With rigid-ion Morse (force field), we obtain for Mn$_{2}$ZrTiO$_{6}$ in #146 (remark: not the ground state) a G$_{VRH}$ of 66.47 GPa, an isotropic Young's modulus in the Voigt–Reuss–Hill (VRH) scheme of 172.0 GPa, a second-order elastic constant C$_{11}$ of 280.0 GPa, a second-order elastic constant C$_{12}$ of 116.3 GPa, a second-order elastic constant C$_{13}$ of 75.80 GPa and a second-order elastic constant C$_{33}$ of 192.1 GPa.
With SevenNet-l3i5 (machine-learned potential), we obtain for Ru$_{4}$Rh$_{2}$CoIrAl$_{8}$ in #65 a G$_{VRH}$ of 70.50 GPa and an isotropic Young's modulus in the Voigt–Reuss–Hill (VRH) scheme of 190.9 GPa.
Calculations on ScInAl$_{2}$N$_{4}$ in #1 (P1 order with 67% unlike pairs) with PET-MAD-S 1.6 (machine-learned potential) yield a G$_{VRH}$ of 78.77 GPa, an isotropic Young's modulus in the Voigt–Reuss–Hill (VRH) scheme of 203.7 GPa, a maximum zone-centre phonon frequency ω$_{max}$ of the modelled cell of 750.6 1/cm and a total-energy difference E − E(ordered Pm) of -4.793 meV per atom.
Calculations on Fe$_{6}$PtCu in #123 with PET-OMat-S (machine-learned potential) yield a G$_{VRH}$ of 43.82 GPa, an isotropic Young's modulus in the Voigt–Reuss–Hill (VRH) scheme of 118.8 GPa, a second-order elastic constant C$_{11}$ of 172.6 GPa, a second-order elastic constant C$_{12}$ of 111.2 GPa, a second-order elastic constant C$_{13}$ of 129.4 GPa and a second-order elastic constant C$_{33}$ of 147.4 GPa.
With MACE-MPA-0 (machine-learned potential), we obtain for Ru$_{4}$PbSi$_{3}$ in #146 a G$_{VRH}$ of 72.93 GPa, an isotropic Young's modulus in the Voigt–Reuss–Hill (VRH) scheme of 188.6 GPa, a second-order elastic constant C$_{11}$ of 292.2 GPa, a second-order elastic constant C$_{12}$ of 127.4 GPa, a second-order elastic constant C$_{13}$ of 92.49 GPa and a second-order elastic constant C$_{33}$ of 195.3 GPa.
Calculations on AsBrNi2 in P-4m2, #115 with PBEsol (remark: doubtful) yield a G$_{VRH}$ of 12.00 GPa, an isotropic Young's modulus in the Voigt–Reuss–Hill (VRH) scheme of 34.33 GPa, a second-order elastic constant C$_{11}$ of 108.3 GPa, a second-order elastic constant C$_{12}$ of 39.58 GPa, a second-order elastic constant C$_{13}$ of 78.34 GPa and a second-order elastic constant C$_{33}$ of 199.7 GPa.
Calculations on Ge2SSe in R-3m with PBEsol yield a G$_{VRH}$ of 51.43 GPa, an isotropic Young's modulus in the Voigt–Reuss–Hill (VRH) scheme of 123.6 GPa, a second-order elastic constant C$_{11}$ of 134.1 GPa, a second-order elastic constant C$_{12}$ of 28.26 GPa, a second-order elastic constant C$_{13}$ of 46.05 GPa and a second-order elastic constant C$_{33}$ of 113.4 GPa.
With PET-OMAD-S (machine-learned potential), we obtain for AgSbAsI in #26 (remark: doubtful: it relaxed to a cell whose proportions differ from the given one's by over 8%) a G$_{VRH}$ of 7.52 GPa, an isotropic Young's modulus in the Voigt–Reuss–Hill (VRH) scheme of 20.26 GPa, a polycrystalline Poisson's ratio ν (Hill average) of 0.346, an aggregate compressional wave velocity V$_{P}$ of 2.187 km s⁻¹, an aggregate shear-wave velocity V$_{S}$ of 1.060 km s⁻¹ and a Debye temperature (elastic) of 118.6 K.
With MACE-MPA-0 (machine-learned potential), we obtain for Ta$_{3}$Nb$_{3}$C$_{2}$P$_{4}$ in #164 a G$_{VRH}$ of 67.51 GPa, an isotropic Young's modulus in the Voigt–Reuss–Hill (VRH) scheme of 179.0 GPa, a second-order elastic constant C$_{11}$ of 313.0 GPa, a second-order elastic constant C$_{12}$ of 132.2 GPa, a second-order elastic constant C$_{13}$ of 133.4 GPa and a second-order elastic constant C$_{33}$ of 180.7 GPa.
Calculations on Al3PAs2 in I-4m2 (on the lattice of Ga3PAs2) with r2SCAN+rVV10 yield a G$_{VRH}$ of 47.09 GPa, an isotropic Young's modulus in the Voigt–Reuss–Hill (VRH) scheme of 119.5 GPa, a second-order elastic constant C$_{11}$ of 158.6 GPa, a second-order elastic constant C$_{12}$ of 35.47 GPa and a second-order elastic constant C$_{13}$ of 65.28 GPa.
With PET-OMat-S (machine-learned potential), we obtain for DyFePd4 in P-6m2 a G$_{VRH}$ of 41.85 GPa, an isotropic Young's modulus in the Voigt–Reuss–Hill (VRH) scheme of 113.3 GPa, a second-order elastic constant C$_{11}$ of 177.9 GPa, a second-order elastic constant C$_{12}$ of 97.96 GPa, a second-order elastic constant C$_{13}$ of 94.07 GPa and a second-order elastic constant C$_{33}$ of 242.0 GPa.
Calculations on zinc-blende gallium(III) arsenide in #216 with LDA yield a G$_{VRH}$ of 45.78 GPa, an isotropic Young's modulus in the Voigt–Reuss–Hill (VRH) scheme of 114.0 GPa, a second-order elastic constant C$_{11}$ of 116.9 GPa, a second-order elastic constant C$_{12}$ of 53.61 GPa and a second-order elastic constant C$_{44}$ of 58.61 GPa. As measured, GaAs (F-43m) has a shear modulus of 46.6 GPa, a Young's modulus of 120 GPa (zincblende), a C11 of 119 GPa (zincblende, 300 K, recommended value), a C12 of 53.8 GPa (zinc blende, 300 K) and a C44 of 59.6 GPa (cubic, 298 K).
Calculations on hexagonal diamond silicon in #194 with GFN1-xTB (tight binding) yield a G$_{VRH}$ of 44.82 GPa, an isotropic Young's modulus in the Voigt–Reuss–Hill (VRH) scheme of 113.9 GPa, a second-order elastic constant C$_{11}$ of 151.0 GPa, a second-order elastic constant C$_{12}$ of 53.50 GPa and a second-order elastic constant C$_{13}$ of 41.49 GPa. When Si (Fd-3m) is measured, the shear modulus is 65.97 GPa (298 K) and the Young's modulus is 161 GPa (polycrystal, polysilicon).
Calculations on 2H-silicon carbide with PBEsol yield a G$_{VRH}$ of 184.7 GPa, an isotropic Young's modulus in the Voigt–Reuss–Hill (VRH) scheme of 434.0 GPa, a second-order elastic constant C$_{11}$ of 503.8 GPa, a second-order elastic constant C$_{12}$ of 110.7 GPa and a second-order elastic constant C$_{13}$ of 57.18 GPa. When SiC (phase not stated) is measured, the shear modulus is 168 GPa (298 K) and the Young's modulus is 450 GPa (approximate).
Calculations on Ba$_{3}$Zr$_{2}$S$_{4}$Te$_{3}$ in #107 with PET-OMAD-S (machine-learned potential) yield a G$_{VRH}$ of 16.64 GPa, an isotropic Young's modulus in the Voigt–Reuss–Hill (VRH) scheme of 43.55 GPa, a second-order elastic constant C$_{11}$ of 81.28 GPa, a second-order elastic constant C$_{12}$ of 10.68 GPa, a second-order elastic constant C$_{13}$ of 26.18 GPa and a second-order elastic constant C$_{33}$ of 53.83 GPa.
With LDA, we obtain for rock-salt potassium bromide a G$_{VRH}$ of 9.85 GPa, an isotropic Young's modulus in the Voigt–Reuss–Hill (VRH) scheme of 25.59 GPa, a second-order elastic constant C$_{11}$ of 52.68 GPa, a second-order elastic constant C$_{12}$ of 5.35 GPa and a second-order elastic constant C$_{44}$ of 4.97 GPa. Experiment gives it a shear modulus of 7.9 GPa, a Young's modulus of 26.9 GPa (cubic, single crystal), a C11 of 34.19 GPa (fcc, single crystal, 300 K, adiabatic, ultrasonic), a C12 of 6 GPa (single crystal, diffuse X-ray scattering) and a C44 of 5.13 GPa (single crystal, 300 K).